Simulation summary

| crystal | symmetry | case | measured | functional | remark | result |
|---|---|---|---|---|---|---|
| AlGa3O6 | R3 | +3% biaxial strain in the (0001) plane | - | PBEsol | - | conduction-band effective mass 0.24 m_0 |
| Ni₂Mn₃RuFe₂ | R3m, no. 160 | - | - | PBEsol | doubtful | magnetic moment 0.5 μB per atom |
| InFe₅ | P4/mmm, no. 123 | - | - | PBEsol | - | lattice parameter c 8.860 Å; ⟨dNN⟩ (In site, 14-fold coordination) 2.823 Å |
| Sb₂Se₃ | P3̄m1, no. 164 | - | Sb2Se3 (Pnma): volume 26.92 Å³/atom (diffraction) | HSE06+D3(BJ) | - | V/N 26 Å^3/atom |
| Bi₃Sn₄Cs | P4/mmm, no. 123 | - | - | optB86b-vdW | doubtful | electronic DOS in a window of about ±0.2 eV centered on the Fermi energy 0.479 states/eV per atom |
| C₈H₈BrNO₂ | P2₁, no. 4 | +6.75% shear strain between [100] and [010] | - | rVV10 | doubtful: the cell isn't fully relaxed | calculated band gap 2.3 eV |
| Cs₂GeCl₃Br | I4mm, no. 107 | on the lattice of Cs2SnCl3Br | - | r2SCAN | - | average nearest-neighbor distance 2.972 Å; ⟨dNN⟩ (Ge site, 6-fold coordination) 2.761 Å |
| SnGaNb₆ | Pm3̄, no. 200 | - | - | r2SCAN | - | V/N 18 Å^3/atom |
| ordered Ga₀.₄Al₀.₆Sb | Cm, no. 8 | - | - | r2SCAN | - | V/N 29 Å^3/atom |
| NbC | P6̄m2, no. 187 | -1.6% uniaxial strain along [0001] | - | r2SCAN | - | electronic DOS in a window of about ±0.2 eV centered on the Fermi energy 0.779 states/eV per atom; Fermi velocity averaged over the Fermi surface 3.684 10⁵ m/s; strain energy Es 6.042 meV per atom; uniaxial stress (+ tensile, − compressive) -10.71 GPa |
| Al₂AgLiSe₄ | I4̄, no. 82 | - | - | HISS | - | conduction-band effective mass 0.22 m_0 |
| PtNi₃Co₄ | P2/m, no. 10 | - | - | SCAN+rVV10 | - | calculated band gap 0.0 eV |
| Zn2GaPN4 | I-4 | - | - | PBEsol | - | calculated lowest direct bandgap 2.939 eV |
| KB2AsO6 | R-3 | on the lattice of KB2SbO6 | - | r2SCAN | - | bulk elastic modulus 48 GPa |
| CdCu₂SiS₄ | Pmn2₁, no. 31 | at 2.5 GPa | - | PBEsol | - | onset of the high-absorption region (α ≥ 10/μm) 2.747 eV; reflectance at 589 nm 27.43 %; n(589 nm) 3.193; k at 589 nm 0.138; n(193 nm) 2.316; k at 193 nm 1.699 |
| Bi₂Ag₃Ce | P3̄m1, no. 164 | - | - | r2SCAN+SOC | - | calculated band gap 0.0 eV |